Computed values

formula; space group; case; expt.; functional; remark; result
tetragonal Y2As; P4/nmm; -; -; r2SCAN; -; "elastic constant C33 178.6 GPa; elastic constant C44 47.52 GPa; Hill-averaged Poisson ratio 0.222; aggregate compressional wave velocity VP 4.963 km s⁻¹; vt (polycrystal) 2.968 km s⁻¹; elastic Debye temperature θD 335.5 K"
monoclinic Te3Se4; C2/m; -; -; vdW-DF3-opt2; -; density of states N(E) averaged over approximately EF ± 0.2 eV 0.145 states/eV per atom
BaMg2LaFe; P4/mmm; -1% biaxial strain in the (001) plane; -; PBEsol; -; volume 26.9 Å3/atom
Cu2MoI6; R-3; -; -; HSE06; -; calculated band gap Eg 0.00 eV
monoclinic C12H12S4; P2_1/c; -; volume = 10.66 Å³/atom (296 K, diffraction); r²SCAN+D3(BJ)-ATM; -; volume 10.2 Å3/atom
tetragonal PtCo3; I4/mmm; -; -; MEAM (force field); -; lowest zone-centre optic mode frequency (negative when imaginary) 103.6 cm⁻¹
monoclinic Zn3Sb2; C2/m; ε_biax = -2.4% in the (010) plane; -; r2SCAN; -; "density of states N(E) averaged over approximately EF ± 0.2 eV 0.035 states/eV per atom; strain energy per atom 8.871 meV per atom; average in-plane stress (tensile positive) -2.257 GPa"
monoclinic Ni4Au5; C2/m; with the lattice vectors of Pt5Ni4; -; PBEsol; doubtful; magnetization M 0.08 μB per atom
rhombohedral GeBi2Se2Te2; R-3m; under an applied pressure of 6 GPa; -; r2SCAN; -; volumetric change -10.62 %
monoclinic GeWSSe3; Pm; -; -; PET-MAD-S 1.6 (machine-learned potential); doubtful: it includes the strain energy of another functional's geometry; formation energy from the elements -0.34 eV atom⁻¹
Mo4Ru6CoNi; Cm; +0.75% uniaxial strain along [001]; -; HISS; -; calculated band gap Eg 0.00 eV
orthorhombic Ni5Co6Ir; Cmmm; -; -; r2SCAN; -; "cell length a 3.565 Å; b lattice parameter 10.28 Å; c-axis length 7.234 Å; density 10.52 g/cm³; average nearest-neighbor distance ⟨dNN⟩ 2.449 Å; shortest Ir nearest-neighbour distance 2.507 Å"
orthorhombic ordered LiGa1.5Al0.5In; Immm; -; -; SevenNet-l3i5 (machine-learned potential); without LO-TO splitting; top zone-centre optical mode 302 cm⁻¹
CsCoS2; R3m; -; -; PBEsol+SOC; doubtful; electron band mass 0.55 m₀
MgNi2Si3; I4/mmm; -; -; PET-OMat-S (machine-learned potential); -; "Voigt–Reuss–Hill shear modulus 29.28 GPa; VRH-averaged elastic modulus E 80.92 GPa; elastic constant C11 156.3 GPa; elastic constant C12 59.12 GPa; elastic constant C13 112.5 GPa; elastic constant C33 209.8 GPa"
trigonal ordered Ga0.75Al0.25Te0.25Se0.75; P3m1; under an applied pressure of 4 GPa; -; rev-vdW-DF2; -; reciprocal of the direction-averaged inverse hole effective mass 0.172 m₀
BiNbO4; P-1; -0.5% biaxial strain in the (010) plane; unstrained BiNbO4 (P-1): volume = 13.55 Å³/atom (diffraction); r2SCAN; -; volume 13.6 Å3/atom
tetragonal AgSc2; I4/mmm; -; -; r2SCAN; -; "R(589 nm) 53.13 %; refractive index n (λ = 589 nm) 1.916; 589 nm extinction coefficient 2.802; refractive index n (λ = 193 nm) 1.872; 193 nm extinction coefficient 1.633"
tetragonal Ni9Fe2Cr; P4/mmm; -; -; SevenNet-l3i5 (machine-learned potential); -; "Voigt–Reuss–Hill shear modulus 80.06 GPa; VRH-averaged elastic modulus E 211.5 GPa; elastic constant C11 264.7 GPa; elastic constant C12 163.2 GPa; elastic constant C13 162.2 GPa; elastic constant C33 264.5 GPa"
orthorhombic Al3CuPtNi; Pmm2; under an applied pressure of 2.5 GPa; -; AM05; -; density of states N(E) averaged over approximately EF ± 0.2 eV 0.440 states/eV per atom
trigonal Sn3ZrS5Te3; P3m1; under an applied pressure of 0.5 GPa; -; r²SCAN+D3(BJ); -; "cell length a 3.792 Å; c-axis length 24.90 Å; density 5.305 g/cm³; average nearest-neighbor distance ⟨dNN⟩ 2.671 Å; shortest Zr nearest-neighbour distance 2.549 Å; largest Zr–ligand distance in the first coordination shell 2.549 Å"
rhombohedral Ni5Ba6O15; R32; under an applied pressure of 9 GPa; -; r2SCAN; -; magnetization M 0.08 μB per atom
rhombohedral Zn4Mg3Se7; R3m; -; -; PBEsol; without LO-TO splitting; top zone-centre optical mode 334 cm⁻¹
orthorhombic WMoZrN3; Imm2; -; -; r2SCAN; -; density of states N(E) averaged over approximately EF ± 0.2 eV 0.461 states/eV per atom